## trigonal Ba2H3Br (space group P-3m1, No. 164)
r²SCAN results
lattice parameter a: 4.457 Å
cell parameter along the c axis: 7.623 Å
ρ: 4.528 g/cm3
avg. NN distance rNN: 2.777 Å
avg. distance from Ba to its 7 NNs: 2.769 Å
experiment: a = 4.449 Å (single crystal, single-crystal X-ray diffraction)

## Ca3SeC3 (space group P-6m2)
HSE06 results
cell volume per atom: 19.0 A^3/atom